According to r2SCAN, CsLiZnF$_4$ (space group P4/mmm, tetragonal) (at p = 2 GPa) has a lattice constant a of 3.997 angstrom, a unit cell dimension c of 6.742 angstrom, a crystallographic density D$_x$ of 4.335 g/cm3, a nearest-neighbor distance averaged over all atoms of 2.140 angstrom, a distance from fluorine to the closest atom in its first coordination shell of 1.939 angstrom and a largest F–ligand distance in the first coordination shell of 1.999 angstrom. According to PBE, Ag$_3$Cu$_9$Sn$_4$ (space group Pm, monoclinic) (under uniaxial strain of +4.5% in the [001] direction) has a lattice constant a of 5.707 angstrom, a length of lattice vector b of 4.367 angstrom, a unit cell dimension c of 10.35 angstrom, a crystallographic density D$_x$ of 8.826 g/cm3, a nearest-neighbor distance averaged over all atoms of 2.673 angstrom and a distance from tin to the closest atom in its first coordination shell of 2.693 angstrom. At the rev-vdW-DF2 level, Ge$_2$SbGaTe$_5$ (space group P3m1, trigonal) (ε$_{biax}$ = +1.6% in the (0001) plane) shows a lattice constant a of 4.262 angstrom, a unit cell dimension c of 16.45 angstrom, a crystallographic density D$_x$ of 6.255 g/cm3, a nearest-neighbor distance averaged over all atoms of 2.944 angstrom, a distance from tellurium to the closest atom in its first coordination shell of 2.806 angstrom and a largest Te–ligand distance in the first coordination shell of 3.203 angstrom. In the lab, Pt2Si (I4/mmm) shows a = 3.933, c = 5.91 Å and a density of 16.268 g/cm³ (X-ray). According to PBE, Pt$_2$Si (space group I4/mmm, tetragonal) has a lattice constant a of 3.969 angstrom, a unit cell dimension c of 6.019 angstrom, a crystallographic density D$_x$ of 14.65 g/cm3, a nearest-neighbor distance averaged over all atoms of 2.491 angstrom, a distance from silicon to the closest atom in its first coordination shell of 2.491 angstrom and a largest Si–ligand distance in the first coordination shell of 2.491 angstrom. At the PBE+D3(BJ) level, Mo$_4$SSe$_5$Te$_2$ (space group P3m1, trigonal) (ε$_{biax}$ = -0.8% in the (0001) plane) shows a lattice constant a of 3.284 angstrom, a unit cell dimension c of 25.79 angstrom, a crystallographic density D$_x$ of 7.346 g/cm3, a nearest-neighbor distance averaged over all atoms of 2.534 angstrom, a distance from molybdenum to the closest atom in its first coordination shell of 2.411 angstrom and a largest Mo–ligand distance in the first coordination shell of 2.701 angstrom. At the PBEsol level, NaMg$_4$Sc (space group F$\bar{4}$3m, cubic) (under uniaxial strain of +2.4% in the [111] direction) shows a lattice constant a of 8.447 angstrom, a crystallographic density D$_x$ of 1.821 g/cm3, a nearest-neighbor distance averaged over all atoms of 3.126 angstrom, a distance from scandium to the closest atom in its first coordination shell of 3.471 angstrom, a largest Sc–ligand distance in the first coordination shell of 3.720 angstrom and an average lateral strain of -0.335 %. According to PBE, La3GdPt4Bi4 (space group P-43m) has a lattice constant a of 6.929 angstrom, a crystallographic density D$_x$ of 10.93 g/cm3, a nearest-neighbor distance averaged over all atoms of 2.979 angstrom, a distance from gadolinium to the closest atom in its first coordination shell of 2.935 angstrom and a largest Gd–ligand distance in the first coordination shell of 2.935 angstrom. At the PBEsol level, InGa$_3$P$_4$ (space group R3m, rhombohedral) (ε$_{biax}$ = +1.6% in the (11$\bar{2}$0) plane) shows a lattice constant a of 3.958 angstrom, a unit cell dimension c of 39.17 angstrom, a crystallographic density D$_x$ of 4.253 g/cm3, a nearest-neighbor distance averaged over all atoms of 2.394 angstrom, a distance from phosphorus to the closest atom in its first coordination shell of 2.369 angstrom and a largest P–ligand distance in the first coordination shell of 2.567 angstrom. At the PBE+D3(BJ) level, MoReS$_2$Te$_2$ (space group P3m1, trigonal) (ε$_{biax}$ = -3% in the (0001) plane) shows a lattice constant a of 3.185 angstrom, a unit cell dimension c of 13.13 angstrom, a crystallographic density D$_x$ of 8.654 g/cm3, a nearest-neighbor distance averaged over all atoms of 2.496 angstrom, a distance from sulfur to the closest atom in its first coordination shell of 2.352 angstrom and a largest S–ligand distance in the first coordination shell of 2.386 angstrom. At the PBEsol level, Te$_2$MoO$_9$ (space group P$\bar{3}$m1, trigonal) (at p = 6 GPa) shows a lattice constant a of 5.299 angstrom, a unit cell dimension c of 6.490 angstrom, a crystallographic density D$_x$ of 5.209 g/cm3, a nearest-neighbor distance averaged over all atoms of 1.870 angstrom, a distance from oxygen to the closest atom in its first coordination shell of 1.867 angstrom and a largest O–ligand distance in the first coordination shell of 1.880 angstrom. According to PBE, ScNbNi$_2$ (space group Pm, monoclinic) (under uniaxial strain of +3% in the [001] direction) has a lattice constant a of 3.062 angstrom, a length of lattice vector b of 4.118 angstrom, a unit cell dimension c of 5.240 angstrom, a crystallographic density D$_x$ of 6.856 g/cm3, a nearest-neighbor distance averaged over all atoms of 2.598 angstrom and a distance from nickel to the closest atom in its first coordination shell of 2.586 angstrom. According to PBEsol, Fe$_2$CoNi (space group Pmmm, orthorhombic) (under uniaxial strain of -0.5% in the [010] direction) has a lattice constant a of 2.494 angstrom, a length of lattice vector b of 3.480 angstrom, a unit cell dimension c of 5.019 angstrom, a crystallographic density D$_x$ of 8.744 g/cm3, a nearest-neighbor distance averaged over all atoms of 2.480 angstrom and a distance from cobalt to the closest atom in its first coordination shell of 2.479 angstrom. At the PBEsol level, AgPb$_3$ (space group P6$_3$/mmc, hexagonal) shows a lattice constant a of 6.755 angstrom, a unit cell dimension c of 5.381 angstrom, a crystallographic density D$_x$ of 11.39 g/cm3 and a nearest-neighbor distance averaged over all atoms of 3.279 angstrom. According to PBEsol, Cd$_3$Se$_2$Te (space group Cmc2$_1$, orthorhombic) (ε$_{biax}$ = +1% in the (010) plane) has a lattice constant a of 4.445 angstrom, a length of lattice vector b of 23.09 angstrom, a unit cell dimension c of 7.125 angstrom, a crystallographic density D$_x$ of 5.657 g/cm3, a nearest-neighbor distance averaged over all atoms of 2.675 angstrom and a distance from cadmium to the closest atom in its first coordination shell of 2.646 angstrom. In experiments on unstrained HfW2 (Cu2Mg type, Fd-3m), the density is 17.03 g/cm³. In experiments on unstrained HfW2 (Fd-3m), a = 7.599 Å (diffraction). According to PBE, C15 HfW$_2$ (under uniaxial strain of +1% in the [111] direction) has a lattice constant a of 7.629 angstrom, a crystallographic density D$_x$ of 16.34 g/cm3, a nearest-neighbor distance averaged over all atoms of 2.844 angstrom, a distance from hafnium to the closest atom in its first coordination shell of 3.150 angstrom, a largest Hf–ligand distance in the first coordination shell of 3.331 angstrom and an average lateral strain of -0.292 %. Measurements on unstrained NiFe (tetrataenite, P4/mmm) find a = 2.533, c = 3.582 Å (X-ray diffraction) and a density of 8.28 g/cm³. According to PBEsol, L10 NiFe (ε$_{biax}$ = -4.5% in the (001) plane) has a lattice constant a of 2.355 angstrom, a unit cell dimension c of 3.688 angstrom, a crystallographic density D$_x$ of 9.295 g/cm3, a nearest-neighbor distance averaged over all atoms of 2.355 angstrom, a distance from nickel to the closest atom in its first coordination shell of 2.355 angstrom and a largest Ni–ligand distance in the first coordination shell of 2.485 angstrom. At the PBE level, CoNi$_3$Si$_8$ (space group Cmmm, orthorhombic) (under uniaxial strain of -1% in the [001] direction) shows a lattice constant a of 7.646 angstrom, a length of lattice vector b of 10.86 angstrom, a unit cell dimension c of 3.792 angstrom, a crystallographic density D$_x$ of 4.849 g/cm3, a nearest-neighbor distance averaged over all atoms of 2.322 angstrom and a distance from silicon to the closest atom in its first coordination shell of 2.311 angstrom. Experiment gives MgSb2O6 (P42/mnm) a = 4.68, c = 9.21 Å (byströmite, tapiolite type) and a density of 5.7 g/cm³ (bystromite). At the PBEsol level, byströmite (MgSb$_2$O$_6$) shows a lattice constant a of 4.678 angstrom, a unit cell dimension c of 9.315 angstrom, a crystallographic density D$_x$ of 5.927 g/cm3 and a nearest-neighbor distance averaged over all atoms of 2.002 angstrom. At the PBEsol level, Te$_2$TiO$_6$ (space group P2$_1$/c, monoclinic) shows a lattice constant a of 5.377 angstrom, a length of lattice vector b of 6.884 angstrom, a unit cell dimension c of 9.417 angstrom, a crystallographic density D$_x$ of 4.571 g/cm3, a nearest-neighbor distance averaged over all atoms of 1.902 angstrom and an interaxial angle β in the conventional cell of 123.7 deg. At the PBE+D3(BJ) level, InGaSeTe (space group P-6m2) shows a lattice constant a of 4.054 angstrom, a unit cell dimension c of 16.60 angstrom, a crystallographic density D$_x$ of 5.498 g/cm3, a nearest-neighbor distance averaged over all atoms of 2.646 angstrom, a distance from tellurium to the closest atom in its first coordination shell of 2.796 angstrom and a largest Te–ligand distance in the first coordination shell of 2.796 angstrom. As measured, BiAlO3 (R3c) at ambient pressure has a = 5.375, c = 13.391 Å (powder). As measured, BiAlO3 (perovskite, R3c) at ambient pressure has a density of 8.201 g/cm³ (from unit-cell volume). According to PBEsol, rhombohedral BiAlO$_3$ (space group R3c, rhombohedral) (at p = 2.5 GPa) has a lattice constant a of 5.350 angstrom, a unit cell dimension c of 13.19 angstrom, a crystallographic density D$_x$ of 8.656 g/cm3, a nearest-neighbor distance averaged over all atoms of 1.972 angstrom, a distance from aluminum to the closest atom in its first coordination shell of 1.880 angstrom and a largest Al–ligand distance in the first coordination shell of 1.955 angstrom. Experimentally, TiAu4 (I4/m) has a = 6.485 Å (NiMo4 type). According to PBE, TiAu$_4$ (space group I4/m, tetragonal) has a lattice constant a of 6.578 angstrom, a unit cell dimension c of 4.004 angstrom, a crystallographic density D$_x$ of 16.02 g/cm3 and a nearest-neighbor distance averaged over all atoms of 2.830 angstrom. According to PBEsol, Pt$_2$GeSi (space group Pmn2$_1$, orthorhombic) has a lattice constant a of 3.631 angstrom, a length of lattice vector b of 5.705 angstrom, a unit cell dimension c of 5.998 angstrom, a crystallographic density D$_x$ of 13.12 g/cm3, a nearest-neighbor distance averaged over all atoms of 2.458 angstrom and a distance from germanium to the closest atom in its first coordination shell of 2.495 angstrom. According to PBEsol, RuCo3Si4 (space group R3) (-1% biaxial strain in the (0001) plane) has a lattice constant a of 6.255 angstrom, a unit cell dimension c of 7.860 angstrom, a crystallographic density D$_x$ of 7.298 g/cm3, a nearest-neighbor distance averaged over all atoms of 2.302 angstrom, a distance from ruthenium to the closest atom in its first coordination shell of 2.356 angstrom and a largest Ru–ligand distance in the first coordination shell of 2.773 angstrom. According to PBE+U, LiCoMn$_2$O$_6$ (space group C2/m, monoclinic) has a lattice constant a of 12.88 angstrom, a length of lattice vector b of 2.883 angstrom, a unit cell dimension c of 5.815 angstrom and an interaxial angle β in the conventional cell of 105.6 deg. According to r2SCAN, AgIn (space group C2/m, monoclinic) (ε$_{biax}$ = +3% in the (001) plane) has a lattice constant a of 5.137 angstrom, a length of lattice vector b of 3.798 angstrom, a unit cell dimension c of 4.747 angstrom, a crystallographic density D$_x$ of 8.494 g/cm3, a nearest-neighbor distance averaged over all atoms of 2.841 angstrom and a distance from indium to the closest atom in its first coordination shell of 2.841 angstrom. At the PBE level, AlHf$_2$VO$_8$ (space group I$\bar{4}$, tetragonal) shows a lattice constant a of 4.889 angstrom, a unit cell dimension c of 10.45 angstrom, a crystallographic density D$_x$ of 7.482 g/cm3 and a nearest-neighbor distance averaged over all atoms of 1.842 angstrom. According to PBEsol, SiGe3O8 (space group Immm) (at 6 GPa) has a lattice constant a of 5.651 angstrom, a length of lattice vector b of 6.108 angstrom, a unit cell dimension c of 6.127 angstrom, a crystallographic density D$_x$ of 5.873 g/cm3, a nearest-neighbor distance averaged over all atoms of 1.819 angstrom and a distance from oxygen to the closest atom in its first coordination shell of 1.780 angstrom. At the PBE level, SnGeSi$_4$O$_{12}$ (space group C2, monoclinic) (ε$_{biax}$ = +2% in the (001) plane) shows a lattice constant a of 14.70 angstrom, a length of lattice vector b of 5.080 angstrom, a unit cell dimension c of 9.188 angstrom, a crystallographic density D$_x$ of 3.091 g/cm3, a nearest-neighbor distance averaged over all atoms of 1.657 angstrom and a distance from silicon to the closest atom in its first coordination shell of 1.625 angstrom. When ScAl2 (Fd-3m) at ambient pressure is measured, the density is 3.017 g/cm³ (X-ray density). When ScAl2 (MgCu2 type, Fd-3m) at ambient pressure is measured, a = 7.579 Å. At the PBEsol level, C15 ScAl$_2$ (at p = 9 GPa) shows a lattice constant a of 7.326 angstrom, a crystallographic density D$_x$ of 3.342 g/cm3, a nearest-neighbor distance averaged over all atoms of 2.739 angstrom, a distance from aluminum to the closest atom in its first coordination shell of 2.590 angstrom, a largest Al–ligand distance in the first coordination shell of 2.590 angstrom and a relative change in volume ΔV/V$_0$ of -7.912 %. When SrSnO3 (orthorhombic, Pnma) is measured, the density is 6.56 g/cm³ (powder, X-ray density). According to PBE, SrSnO$_3$ (space group P4/mbm, tetragonal) has a lattice constant a of 5.745 angstrom, a unit cell dimension c of 4.180 angstrom, a crystallographic density D$_x$ of 6.122 g/cm3 and a nearest-neighbor distance averaged over all atoms of 2.190 angstrom. At the PBE+D3(BJ) level, W$_2$Se$_3$Te (space group P3m1, trigonal) shows a lattice constant a of 3.332 angstrom, a unit cell dimension c of 13.03 angstrom, a crystallographic density D$_x$ of 9.707 g/cm3 and a nearest-neighbor distance averaged over all atoms of 2.569 angstrom.